Within r2SCAN+rVV10, trigonal KPt$_2$Se$_3$ (P$\bar{3}$m1) is found to have a modulus of elasticity in shear of 16 GPa and an elastic modulus (E) of 42 GPa.

Within HSE06, Sc5NbN6 (C2/m) is found to have a calculated band gap E$_g$ of 0.00 eV.

Measurements on Zr2Cu (I4/mmm) find a formation enthalpy of -0.114 eV per atom (by calorimetry). Zr2Cu (I4/mcm) was studied in r2SCAN, where its enthalpy of formation equals -0.11 eV per atom.

Within r2SCAN+rVV10, spinel CuTi$_2$S$_4$ is found to have a modulus of elasticity in shear of 41 GPa and an elastic modulus (E) of 108 GPa.

Within r2SCAN, tetragonal Sc$_{15}$C$_{19}$ (P4/mnc) is found to have a B$_0$ of 141 GPa.

Within r2SCAN, TiS (P-6m2) (face: (1 1 2)) is found to have a surface energy of the most stable (112) termination of 1.42 J m-2 and an electron work function ϕ of the (112) facet in its energetically favoured termination of 4.15 eV.

the tetragonal Ag$_6$ZnGa (1 1 2) surface (P4/mmm) was studied in RPBE, where its energy of oxygen adsorption with the revised Perdew–Burke–Ernzerhof (RPBE) functional equals 1.02 eV.

Within r2SCAN, the monoclinic ScMo$_2$O$_6$ (1 0 $\bar{1}$) surface (P2$_1$/c) is found to have a surface energy per unit area of 1.02 J m-2.

rhombohedral YSbSe$_3$ (R3m) was studied in HSE06, where its calculated band gap E$_g$ equals 1.27 eV.

orthorhombic La$_3$InGe (Fmm2) was studied in r2SCAN, where its net magnetic moment μ equals 0.16 μ_B/atom.

Within r2SCAN, the tetragonal La$_2$Al$_2$Sn (2 1 1) surface (P4/mbm) is found to have a surface energy per unit area of 0.91 J m-2.

tetragonal ScIn$_3$S$_6$ (I4$_1$/amd) was studied in r2SCAN, where its r2SCAN high-frequency relative permittivity equals 6.44.

Within r2SCAN, hexagonal Ti$_{12}$AlSi$_3$C$_8$ (P6$_3$/mmc) is found to have a B$_0$ of 186 GPa.

cubic AcMnO$_3$ (Pm$\bar{3}$m) was studied in r2SCAN, where its modulus of elasticity in shear equals 98 GPa and its elastic modulus (E) equals 249 GPa.

tetragonal Ni$_6$SiS$_2$ (I4mm) was studied in r2SCAN, where its largest atomic magnetic moment equals 0.37 μ_B, its μ_0M_s equals 0.00 T, its spin polarization ratio at the Fermi energy (absolute value) equals 0.00 % and its ferromagnetic stabilization energy relative to the lowest competing magnetic order equals -6 meV per magnetic atom.

The (001) surface of Pr3P2 (C2/m) was studied in r2SCAN+D4, where its surface energy per unit area equals 1.00 J m-2.